crystal & space group & case & method & remark & result & expt. \\
\hline
defect chalcopyrite HgGa$_{2}$Te$_{4}$ & - & - & DFT (PBEsol) & - & computed smallest direct gap 0.769 eV & - \\
rhombohedral Sr$_{2}$SiGeH$_{12}$ & No. 166 & +1.2% biaxial strain in the (0001) plane & HSE06 hybrid DFT & - & computed smallest direct gap 3.214 eV; strain energy E$_{s}$ 0.609 meV atom⁻¹; avg. in-plane stress (+ = tension) 0.970 GPa & - \\
ordered GeSe$_{0.5}$Te$_{0.5}$ & - & 2D slab, -0.75% biaxial strain in its plane & evGW0@PBEsol & - & computed smallest direct gap 0.909 eV & - \\
Al6Se5S & P3m1 & - & rSCAN & - & computed smallest direct gap 2.656 eV & - \\
NaBiW2O8 & C2/m & - & HSE06 hybrid DFT & - & computed smallest direct gap 4.275 eV & NaBiW2O8 (alloy, I41/a): band gap 3.6 eV (10 K, optical transmission) \\
rhombohedral CaHgPH & No. 166 & - & MS-B86bl & - & computed smallest direct gap 0.761 eV & - \\
rock salt RbF & - & -2% uniaxial strain along [110] & WC & - & computed smallest direct gap 5.827 eV & unstrained RbF (NaCl structure, Fm-3m): band gap 10.3 eV \\
SnGeSi8 & Imm2 & - & mBJ & - & computed smallest direct gap 0.848 eV & - \\
Ge2BiSe3 & C2/m & - & DFT-LDA & doubtful: the gap is so narrow that the bands may be crossed or inverted & computed smallest direct gap 0.303 eV & - \\
delta-VPO$_{5}$ & - & +1% uniaxial strain along [001] & GW (G0W0@r2SCAN) & - & computed smallest direct gap 3.950 eV & - \\
p-chloranil (C$_{6}$Cl$_{4}$O$_{2}$) & - & +1.5% biaxial strain in the (001) plane & SCAN0 & - & computed smallest direct gap 3.521 eV & - \\
C4H8N2S2 & C2/c & at 4 GPa & HSE06+D3 & - & computed smallest direct gap 5.056 eV & - \\